DFT results

[DFT (PBEsol)] IrSi (P213), on the lattice of NiSi (remark: doubtful): density of states within about 0.2 eV of the Fermi level = 0.064 states/eV per atom
[WC] RhCo2 (P-3m1), +2% (0001) biaxial strain: density of states within about 0.2 eV of the Fermi level = 1.151 states/eV per atom, spin polarisation near the Fermi level = -6.04 %, largest spin moment on one atom = 1.707 μB
[DFT (PBE)] CuCl2 (P21/c): density of states within about 0.2 eV of the Fermi level = 0.630 states/eV per atom
[DFT (PBEsol)] Pd3Ni3GeSi2 (P-6), +0.5% (0001) biaxial strain: density of states within about 0.2 eV of the Fermi level = 0.269 states/eV per atom
[DFT (r2SCAN)] PbSrTa2O6 (P4/mmm) (remark: doubtful): density of states within about 0.2 eV of the Fermi level = 0.364 states/eV per atom
[DFT (PBEsol)] Hf4C3N (Pm-3m), +2.4% (001) biaxial strain: density of states within about 0.2 eV of the Fermi level = 0.184 states/eV per atom
[DFT (PBE)] In2Mn2N3Cl3 (P-6m2): density of states within about 0.2 eV of the Fermi level = 0.172 states/eV per atom, spin polarisation near the Fermi level = 67.38 %, largest spin moment on one atom = 3.518 μB
[DFT (r2SCAN)] CoPdSi2 (P21), +3% biaxial strain in the (100) plane, other dimensions held: density of states within about 0.2 eV of the Fermi level = 0.435 states/eV per atom, energy relative to the unstrained cell = 27.28 meV/atom, mean in-plane stress, positive in tension = 10.88 GPa
[DFT (PBE)] Pt2SSe3 (P3m1), +2.4% uniaxial deformation along [11-20] (remark: doubtful): density of states within about 0.2 eV of the Fermi level = 0.214 states/eV per atom
[DFT (PBEsol)] Mo3RuCN3 (P3m1): density of states within about 0.2 eV of the Fermi level = 0.629 states/eV per atom
[r2SCAN+rVV10] Ti4Al2CN (P-3m1), -0.5% (0001) biaxial strain: density of states within about 0.2 eV of the Fermi level = 0.425 states/eV per atom
[DFT (PBEsol)] ZrTi4N5 (Immm): density of states within about 0.2 eV of the Fermi level = 0.397 states/eV per atom
[DFT (PBE)] B2 NiAl (Pm-3m), cell parameters taken from IrAl: density of states within about 0.2 eV of the Fermi level = 0.484 states/eV per atom, mean Fermi velocity = 6.729 10⁵ m/s, largest spin moment on one atom = 0.000 μB, shear modulus (Hill average) = 46.38 GPa, Young's modulus (Hill average) = 118.4 GPa, elastic constant C11 = 117.7 GPa; vs measured: unstrained NiAl (B2, Pm-3m): C11 = 212 GPa (single crystal, 298 K); unstrained NiAl (Pm-3m): shear modulus = 76 GPa, Young's modulus = 188 GPa
[AM05] Sr2CuO3 (Immm): density of states within about 0.2 eV of the Fermi level = 0.115 states/eV per atom
[DFT (PBEsol)] rock-salt NdS, +2.4% uniaxial deformation along [001]: density of states within about 0.2 eV of the Fermi level = 1.746 states/eV per atom, mean Fermi velocity = 1.481 10⁵ m/s, spin polarisation near the Fermi level = 85.88 %, largest spin moment on one atom = 3.724 μB
[AM05] CuVSSe (Pmm2), +1% biaxial strain in the (001) plane: density of states within about 0.2 eV of the Fermi level = 0.438 states/eV per atom, mean Fermi velocity = 2.492 10⁵ m/s, spin polarisation near the Fermi level = 99.90 %, largest spin moment on one atom = 1.893 μB
[DFT (PBE)] Al3B2P3Sb2 (R3m), under an applied pressure of 4 GPa: density of states within about 0.2 eV of the Fermi level = 0.121 states/eV per atom
[BLYP] CrHI (P63/mmc), cell parameters taken from VHI: density of states within about 0.2 eV of the Fermi level = 0.267 states/eV per atom, spin polarisation near the Fermi level = 100 %, largest spin moment on one atom = 3.711 μB
[DFT (PBE)] NbTi3Si4 (Pmmm), +0.75% biaxial strain in the (100) plane: density of states within about 0.2 eV of the Fermi level = 0.619 states/eV per atom, energy relative to the unstrained cell = 0.970 meV/atom, mean in-plane stress, positive in tension = 1.536 GPa
[vdW-DF-cx] SnSeTe (P-3m1), cell parameters taken from WSeTe: density of states within about 0.2 eV of the Fermi level = 0.583 states/eV per atom
[DFT (PBEsol)] TaSnTe4, two-dimensional crystal (remark: doubtful): density of states within about 0.2 eV of the Fermi level = 0.282 states/eV per atom
[DFT (r2SCAN)] CdInTeSe (P4/mmm): density of states within about 0.2 eV of the Fermi level = 0.218 states/eV per atom, mean Fermi velocity = 11.26 10⁵ m/s
[WC] CoAl3 (P4/mmm), +2.4% uniaxial deformation along [100]: density of states within about 0.2 eV of the Fermi level = 0.491 states/eV per atom, mean Fermi velocity = 5.431 10⁵ m/s
[LDA (VWN)] Hf4WC5 (R-3m), +2.4% axial strain along [0001] at fixed cross-section: density of states within about 0.2 eV of the Fermi level = 0.201 states/eV per atom
[DFT (PBEsol)] ZrAuPb2 (P4/nmm): density of states within about 0.2 eV of the Fermi level = 0.581 states/eV per atom
[r2SCAN+rVV10] TiMoSe2Te2 (P-6m2): density of states within about 0.2 eV of the Fermi level = 0.333 states/eV per atom
[DFT (r2SCAN)] rutile WO2: density of states within about 0.2 eV of the Fermi level = 0.296 states/eV per atom
[DFT (PBEsol)] PdIn (P3m1): density of states within about 0.2 eV of the Fermi level = 0.456 states/eV per atom, mean Fermi velocity = 5.890 10⁵ m/s
[DFT (r2SCAN)] FePd2Pt (Pmmm): density of states within about 0.2 eV of the Fermi level = 0.737 states/eV per atom, mean Fermi velocity = 3.931 10⁵ m/s, spin polarisation near the Fermi level = -48.44 %, largest spin moment on one atom = 3.370 μB
[DFT (PBEsol)] Cd2InAs (P63/mmc), under an applied pressure of 2 GPa: density of states within about 0.2 eV of the Fermi level = 0.352 states/eV per atom
[DFT (PBE)] InAlBi2 (R-3m), +3% uniaxial deformation along [0001]: density of states within about 0.2 eV of the Fermi level = 0.595 states/eV per atom, mean Fermi velocity = 8.198 10⁵ m/s
[DFT (LDA)] HfZrTiN3 (P3m1), +1% uniaxial deformation along [0001]: density of states within about 0.2 eV of the Fermi level = 0.355 states/eV per atom